tetragonal Zr2HgAl [P4/mmm]
functional: r2SCAN
lattice constant a: 3.056 Å
lattice constant c: 8.613 Å
density: 8.463 g/cm³
mean distance to the nearest neighbour: 2.985 Å
shortest distance from Hg to another atom: 3.056 Å

tetragonal Ba2MnTeO6 [P4/mmm], P4/mmm configuration, 67% heteroatomic pairs
functional: PBEsol
net magnetic moment: 0.34 μB per atom

orthorhombic Ti6CrSb2 [Amm2], -2% axial strain in the [001] direction
functional: PBEsol
longest distance from Sb to its first shell of neighbours: 2.829 Å
mean transverse strain: 0.819 %

orthorhombic CoCu5Pd3 [Imm2], pressure: 5 GPa
functional: PBEsol
density of states within about 0.2 eV of the Fermi level: 0.941 states/eV per atom
spin polarisation near the Fermi level: -65.37 %
largest spin moment on one atom: 1.724 μB

Pb3ZnSTe3 [R3m]
functional: TPSSh
computed band gap: 1.34 eV

monoclinic C12H16CdN2O8 [C2/m], pressure: 4.5 GPa
functional: r²SCAN+D3(BJ)-ATM
volume: 8.1 Å³ per atom
experiment: C12H16CdN2O8 (C2/m) at ambient pressure: volume 9.86 Å³/atom (293 K, diffraction)

tetragonal Ti5Co4Pt [P4/mmm]
functional: BLYP
net magnetic moment: 0.27 μB per atom

triclinic InAsS3Se [P1], in the unit cell of InPS3Se
functional: PET-OMat-S (machine-learned potential)
shear modulus (Hill average): 6.96 GPa
Young's modulus (Hill average): 18.23 GPa
Poisson's ratio (Hill average): 0.310
longitudinal speed of sound in a polycrystal: 2.617 km/s
transverse speed of sound in a polycrystal: 1.374 km/s
elastic Debye temperature: 151.8 K

double perovskite Sr2AlTaO6 [Fm-3m], -2% uniaxial strain along [110]
functional: TASK
onset of strong absorption (10 per μm): 5.461 eV
reflectance at 589 nm: 10.47 %
refractive index at 589 nm: 1.957
extinction coefficient at 589 nm: 0.000
refractive index at 193 nm: 2.148
extinction coefficient at 193 nm: 1.447

tetragonal CsLiHgTe2 [I-4m2]
functional: r2SCAN
lowest optical phonon at the zone centre (negative if imaginary): 40.65 cm⁻¹

tetragonal Cu2GaAlS4 [I-4], +1.5% axial strain in the [110] direction
functional: HSE06
computed band gap: 2.60 eV

monoclinic NbMn2Te6 [C2/m]
functional: rVV10
volume: 26.6 Å³ per atom

monoclinic MnPtSi2 [P21]
functional: PBEsol
net magnetic moment: 0.26 μB per atom

Li2CuPS4 [Pc], on the lattice of Li2CuSbS4
functional: LC-ωPBE
computed smallest direct gap: 8.534 eV

monoclinic CdHgZn2Te4 [Cm]
functional: r2SCAN
mean electron effective mass: 0.07 electron masses

triclinic C18H12N2Se2 [P-1]
functional: r²SCAN+D3(BJ)
remark: doubtful: it relaxed to a cell whose proportions differ from the given one's by over 8%
computed smallest direct gap: 0.604 eV